Al₂Zr₂O₇ (aluminum zirconium oxide) (C2/m, no. 12) by GGA-PBEsol => calculated minimum vertical band gap 3.531 eV
PbGe₇ (lead germanide) (P3m1, no. 156), under uniaxial strain of -1% in the [0001] direction by SevenNet-0 (machine-learned potential) => cell volume per atom 26.3 Å^3/atom
HfN (P63/mmc), +1.5% biaxial strain in the (0001) plane by GGA-PBEsol (remark: doubtful: the k-mesh, or the interpolation on it, may be too coarse) => density of states within about 0.2 eV of the Fermi energy 0.249 states/eV per atom, average electron speed at the Fermi level 5.173 10⁵ m/s
HgZnAl6 (P4/mmm), -1.2% biaxial strain in the (110) plane by r²SCAN => out-of-plane strain ε_⊥ for the (110) orientation 0.895 %
ordered Sn₀.₅Ge₀.₅Sb₂Se₄ (P2/m, no. 10) by GGA-PBE => cell volume per atom 25.9 Å^3/atom
W₂MoS₆ (tungsten molybdenum sulfide) (P3m1, no. 156) by r²SCAN => calculated energy band gap 0.92 eV
TiVO₄ (titanium vanadium oxide) (I4̄m2, no. 119), Imm2 starting structure by GGA-PBEsol => density of states within about 0.4 eV of the Fermi energy 0.441 states/eV per atom, spin polarisation of the electronic states near the Fermi level 79.83 %, maximum spin magnetic moment on a single atom 0.673 μB
ordered Hf₀.₅Ti₀.₅O₂ (I4₁/a, no. 88) by GGA-PBEsol => heat of formation -3.40 eV atom⁻¹ [measured: HfTiO4 (orthorhombic alpha-PbO2 type, disordered, Pbcn): formation enthalpy = -2034 kJ/mol (powder, 298 K, oxide-melt solution calorimetry with tabulated oxide enthalpies)]
Ge₂SbGaTe₅ (P3m1, no. 156), under biaxial strain of -0.75% in the (0001) plane by LDA+SOC => density of states within about 0.2 eV of the Fermi energy 0.350 states/eV per atom
intermetallic Y₃Hf₃CoHg₂ (Amm2, no. 38) by GGA-PBEsol => maximum first-shell bond length around cobalt 2.937 Å
WTeMo2O12 (Imm2) by PET-MAD-S 1.6 (machine-learned potential) => cell volume per atom 13.7 Å^3/atom
stannite-type GaZn₂CuS₄, under uniaxial strain of +0.75% in the [001] direction by GGA-PBEsol (remark: without LO-TO splitting) => highest-frequency Γ mode without LO–TO splitting 350 cm⁻¹
ordered Y₃Ta₀.₅Nb₀.₅O₇ (C2/m, no. 12), under biaxial strain of +1.5% in the (010) plane by r²SCAN => hole effective mass m_h* harmonically averaged over directions 1.741 m_e
HfGeSi2O8 (I-4m2), -0.8% biaxial strain in the (001) plane by PBE0@PBE => calculated minimum vertical band gap 3.701 eV
HfZrN2 (P4/mmm) by GGA-PBE => heat of formation -1.76 eV atom⁻¹
CdBr₂ (cadmium bromide), 2D slab, fixed CdCl₂ cell by rSCAN => electron effective mass 0.38 m_e